DFT results

According to GGA-PBEsol, HfVTi2O8 (space group Cmm2) (+1% biaxial strain in the (100) plane, other dimensions held) (remark: doubtful: the average over energy may be far from the value at the Fermi level itself, and can even change the other way) has a density of electronic states g(E) within roughly 0.4 eV on either side of the Fermi level of 0.282 states/eV per atom.

According to SevenNet-0+D3(BJ) (machine-learned potential), MgCdSe2 (space group R3m, rhombohedral) has a Voigt–Reuss–Hill shear modulus of 15.20 GPa, a modulus of elasticity (Hill average) of 41.32 GPa, a single-crystal elastic constant C11 of 76.26 GPa, a single-crystal elastic constant C12 of 39.81 GPa, a single-crystal elastic constant C13 of 34.52 GPa and a single-crystal elastic constant C33 of 70.24 GPa.

At the GGA-PBEsol level, IrCS4 (space group P21/c, monoclinic) (uniaxially strained by +0.75% along [100]) shows a length of lattice vector a of 6.989 angstrom, a b-axis lattice constant of 5.666 angstrom, a c-axis length of 5.701 angstrom, a D_calc of 5.212 g cm⁻³, an average nearest-neighbor distance ⟨dNN⟩ of 1.895 angstrom and a minimum first-shell coordination distance d_min of C of 1.574 angstrom.

According to GGA-PBE, CsCl-type RuSi (space group Pm-3m) (+2% biaxial strain in the (001) plane) has a softest optical mode frequency at q = 0 (negative if unstable) of 195.7 cm^-1.

At the SevenNet-0 (machine-learned potential) level, cotunnite-type SrH2 (space group Pnma) shows a cell volume per atom of 14.9 A^3/atom. In experiments on SrH2 (Pnma), the volume is 14.93 Å³/atom (293 K, diffraction).

According to vdW-DF-C09, RhNi2Cu2 (space group I4/mmm, tetragonal) has a density of electronic states g(E) within roughly 0.2 eV on either side of the Fermi level of 1.440 states/eV per atom, a spin polarization near the Fermi level of -51.13 % and a highest spin magnetic moment among all atomic sites of 0.517 μB.

At the SevenNet-l3i5 (machine-learned potential) level, CdMgV2O7 (space group C2, monoclinic) shows a softest optical mode frequency at q = 0 (negative if unstable) of 29.42 cm^-1.

According to GGA-PBE, YGaSc2Al2N6 (space group C2, monoclinic) has a minimum first-shell coordination distance d_min of Y of 2.298 angstrom and a longest Y bond length in the first coordination shell of 2.374 angstrom.